With r²SCAN+U, we obtain for TiVCl6 (#148) an atomic volume of 22.2 Å3/atom.

Calculations on MnPd2F6 (#61) with r²SCAN+U yield an atomic volume of 12.4 Å3/atom.

Calculations on BaLu2NiO5 (Immm) with r2SCAN yield an atomic volume of 13.1 Å3/atom. Experiment gives BaLu2NiO5 (Pnma) a volume of 13.13 Å³/atom (diffraction).

Calculations on NaLi3(SO4)2 (P1) with HSE06 yield an atomic volume of 12.9 Å3/atom.

Calculations on CaSe (F-43m) with r2SCAN yield an atomic volume of 35.3 Å3/atom.

Calculations on TlAsTe2 (#164) with r²SCAN+rVV10 yield an atomic volume of 30.5 Å3/atom.

Calculations on YSbO4 (#13) with PBEsol yield an atomic volume of 12.5 Å3/atom.

With r2SCAN, we obtain for LiHgZr2Te4 (#164) an atomic volume of 29.6 Å3/atom.

With r2SCAN, we obtain for LaLuN2 (#166) an atomic volume of 15.8 Å3/atom.

Calculations on CsRuO2 (#122) with r2SCAN yield an atomic volume of 18.6 Å3/atom.

Calculations on MoPt5Si (#123) with r2SCAN yield an atomic volume of 15.4 Å3/atom.

With r2SCAN, we obtain for ZnMoTeO6 (#18) an atomic volume of 13.2 Å3/atom. When it is measured, the volume is 13.16 Å³/atom (293 K, diffraction).

Calculations on Co2Si-type Pd2Sn with PBE yield an atomic volume of 17.3 Å3/atom.

Calculations on LuSI (#131) with PBE yield an atomic volume of 32.1 Å3/atom.

Calculations on LiMoGa2 (#225) (NSP calculation) with r2SCAN yield an atomic volume of 14.6 Å3/atom.

Calculations on RbMoS2 (#2) with r²SCAN+rVV10 yield an atomic volume of 20.4 Å3/atom.